Simulation summary

hexagonal MgZr$_{4}$InC$_{2}$ (P-6m2, hexagonal) was studied in r²SCAN, where its N(E) within ~0.2 eV of E$_{F}$ equals 0.542 states/eV per atom.
β-tantalum hemihydride was studied in PBEsol, where its EPC constant λ equals 0.379 and its electronic MFP λ$_{e}$ (T = 300 K) equals 9.133 nm.
Within PBEsol, PtAu2 (P-3m1) is found to have a volume of 16 A^3/atom.
Within r²SCAN, In3GaSb2As2 (Cm) is found to have an E$_{f}$ of -0.3 eV/atom.
Within PBEsol, orthorhombic Ge$_{3}$SeTe$_{2}$ (Immm, orthorhombic) (remark: doubtful: the gap is so narrow that the bands may be crossed or inverted) is found to have a calculated minimum direct band gap of 0.033 eV.
cubic ZrRuFeSn (F-43m, cubic) was studied in HSEsol (remark: without LO-TO splitting), where its ω$_{max}$(Γ) equals 249 cm-1.
Within PBEsol, trigonal Mg$_{2}$PbS$_{3}$ (P-3m1, trigonal) is found to have a calculated minimum direct band gap of 1.797 eV.
Within LAK, NaBeP (P4/nmm) is found to have a CBM effective mass of 0.50 m_0.
Within LDA, trigonal Al$_{2}$B (P-3m1, trigonal) (constrained to the Al$_{2}$C lattice) is found to have a N(E) within ~0.2 eV of E$_{F}$ of 0.351 states/eV per atom and a Fermi-surface average of v$_{F}$ of 8.897 10⁵ m/s.
rhombohedral AuSiAs (R3m, rhombohedral) was studied in PBEsol+D3, where its CBM effective mass equals 0.14 m_0.
tetragonal Mo$_{4}$CoP (I422, tetragonal) (constrained to the Ta$_{4}$CoP lattice) was studied in r²SCAN, where its average nearest-neighbour interatomic distance equals 2.566 angstrom and its avg. NN distance at the Mo site (15 neighbors) equals 2.973 angstrom.
ZrO2 (Pca21) (+2.4% shear strain between [001] and [010]) was studied in HSE06, where its calculated minimum direct band gap equals 5.627 eV. When unstrained ZrO2 (monoclinic, P21/c) is measured, the smallest direct gap is 5.3 eV (electron energy loss spectroscopy).
Within r²SCAN, monoclinic Li$_{6}$YLuBi$_{4}$ (C2/m, monoclinic) is found to have an E$_{f}$ of -0.8 eV/atom.
Within PBEsol, rhombohedral Ba$_{2}$AgO$_{2}$I (R-3m, rhombohedral) is found to have a CBM effective mass of 0.81 m_0.
HfFe3Al2 (Cmmm) was studied in r²SCAN (remark: doubtful: the cell isn't fully relaxed), where its N(E) within ~0.4 eV of E$_{F}$ equals 0.655 states/eV per atom, its spin polarisation in the vicinity of the Fermi level equals -39.76 % and its largest local magnetic moment (spin contribution) equals 2.302 Bohr magnetons.
monoclinic ruthenium monoaluminide (RuAl) (Pm, monoclinic) was studied in r²SCAN, where its N(E) within ~0.2 eV of E$_{F}$ equals 0.616 states/eV per atom.